| crystal | space group | case | experimental value | theory | remark | compression modulus [GPa] |
|---|---|---|---|---|---|---|
| Fr4ZnP2 | #166 | on the lattice of Fr4CdP2 | - | GGA-PBEsol | - | 11 |
| Cu2SnP2 | #164 | - | - | PET-MAD-S 1.6 (machine-learned potential) | - | 90 |
| Zr2VAl3 | #166 | spins ferromagnetic | - | GGA-PBEsol | - | 127 |
| CdZn4S2Se3 | #160 | - | - | PET-OMat-S (machine-learned potential) | - | 57 |
| Ti5Fe4Rh | #123 | - | - | GGA-PBEsol | - | 207 |
| Cs2TlCrF6 | #225 | - | - | MACE-MPA-0 (machine-learned potential) | - | 28 |
| NbWCo8 | #83 | - | - | MACE-MPA-0 (machine-learned potential) | - | 224 |
| wurtzite CdSe | - | - | bulk modulus 53 GPa (wurtzite) | DFT-LDA | - | 58 |
| V3In | P4/mmm | - | - | HSE06 hybrid DFT | - | 157 |
| Tl2MnF5 | #123 | - | - | PET-OMat-S (machine-learned potential) | - | 23 |
| MoFeGaC | #164 | - | - | GGA-PBEsol | - | 204 |
| PdS2Br6 | #2 | - | - | SevenNet-0+D3(BJ) (machine-learned potential) | - | 11 |
| V2Ti4C3N3 | P3m1 | - | - | PET-OMat-S (machine-learned potential) | - | 266 |
| PdCuPSeS | Cmc21 | - | - | SevenNet-0 (machine-learned potential) | doubtful: it relaxed to a cell whose proportions differ from the given one's by over 8% | 63 |
| HfWMn4 | #164 | - | - | GGA-PBEsol | - | 269 |
| Ir4Co5Ni | P-6m2 | - | - | MACE-MPA-0 (machine-learned potential) | - | 264 |
| Co5Fe3 | #65 | - | - | MACE-MPA-0 (machine-learned potential) | - | 204 |
| LaIr2In9 | P6/mmm | - | - | MACE-MPA-0 (machine-learned potential) | - | 68 |
| Al2Te2ClBr | #8 | - | - | rVV10 | - | 15 |
| Nb3CrAl2B2 | #156 | - | - | GGA-PBEsol | - | 166 |
| gamma-Ni | - | - | bulk modulus 183 GPa (polycrystal, 293 K) | SevenNet-l3i5 (machine-learned potential) | - | 216 |
| Ca3SeO6 | R-3 | - | - | WC | - | 113 |
| Zn3InAlSe6 | #146 | - | - | MACE-MPA-0 (machine-learned potential) | - | 42 |
| Na2MgHgF6 | #146 | R3 order with 77% unlike pairs | - | PET-MAD-S 1.6 (machine-learned potential) | - | 63 |
| quadruple perovskite SrCu3Sn4O12 | - | - | - | GGA-PBEsol | - | 185 |
| MoS2 | #12 | - | MoS2 (P63/mmc): bulk modulus 53.4 GPa (powder, energy-dispersive synchrotron XRD in a diamond anvil cell) | rVV10 | - | 58 |
| CdZn3S4 | #121 | - | - | Stillinger-Weber (force field) | - | 79 |
| HfZr2GeO8 | #65 | - | - | r2SCAN meta-GGA | - | 225 |
| Mn5Te4 | I4/m | - | - | MACE-MPA-0 (machine-learned potential) | - | 31 |
| Cd5Hg2Se7 | #160 | - | - | PET-MAD-S 1.6 (machine-learned potential) | - | 48 |
| V6TeSe | #147 | - | - | MACE-MPA-0 (machine-learned potential) | - | 136 |
| LaPt3B | #99 | - | - | GGA-PBEsol | - | 186 |